formula; space group; case; method; remark; result; experiment
Mn3Co4; R-3m; -; PET-OMat-S (machine-learned potential); -; volume 10.3 Å³ per atom; -
Bi2Te2S; -; atomically thin sheet, uniaxial ε = +3.6% along the shortest lattice translation; HSE; -; calculated band gap 1.29 eV; -
W2Mo2SeTe7; P3m1; -; rev-vdW-DF2; -; calculated smallest direct gap 0.814 eV; -
Sb4S3SeTe2; -; sheet, +1% uniaxial strain along a shortest lattice vector; HSE; doubtful; electron affinity 4.45 eV; -
Sb2Te3; -; sheet; r²SCAN; -; ionization potential 5.00 eV; -
Mg6CdO7; R-3m; -; GGA-PBEsol; -; calculated band gap 2.56 eV; -
CsYF4; R-3m; -; GGA-PBEsol; -; static permittivity 9.7; -
GaAlPSb; Pmm2; -; GGA-PBEsol; -; lowest optical phonon at the zone centre (negative if imaginary) 71.74 cm⁻¹; -
ilmenite-type MgGeO3; -; -; GGA-PBEsol; -; "lattice constant a 4.962 Å; lattice constant c 13.76 Å; density 4.923 g/cm³; mean distance to the nearest neighbour 1.902 Å; shortest distance from Ge to its first shell of neighbours 1.872 Å; longest distance from Ge to its first shell of neighbours 1.959 Å"; a = 4.94, c = 13.76 Å (hexagonal, single crystal), density 4.97 g/cm³ (ilmenite)
Ba2FeTaO6; P4/mmm; -; LDA+U; -; "density of states within about 0.2 eV of the Fermi level 0.045 states/eV per atom; spin polarisation near the Fermi level 27.90 %; largest spin moment on one atom 4.139 μB"; -
PbRuP2; R3m; -; PET-OMat-S (machine-learned potential); -; "elastic constant C11 99.37 GPa; elastic constant C12 76.69 GPa; elastic constant C13 44.66 GPa; elastic constant C33 59.08 GPa; elastic constant C44 -5.21 GPa"; -
BiTaO4; I41/amd; -; GGA-PBE; -; volume 16.2 Å³ per atom; BiTaO4 (Pnna): volume 13.72 Å³/atom (diffraction)
SnIn2Te4; -; sheet; r²SCAN; -; density of states within about 0.2 eV of the Fermi level 0.208 states/eV per atom; -
beta-NiAl; -; -; GGA-PBE; -; "density 5.865 g/cm³; mean distance to the nearest neighbour 2.507 Å; lattice constant a 2.895 Å; mean distance from the Al site to its 8 nearest neighbours 2.507 Å"; density 5.86 g/cm³, a = 2.887 Å (B2 (CsCl type), stoichiometric)
CuAu-type InGaP2; -; -; GGA-PBEsol; -; volume 22.6 Å³ per atom; -
InGaS3; C2/m; -; HSE06@PBE; -; calculated smallest direct gap 1.190 eV; InGaS3 (P61): band gap 2.73 eV (imaging spectroscopic ellipsometry)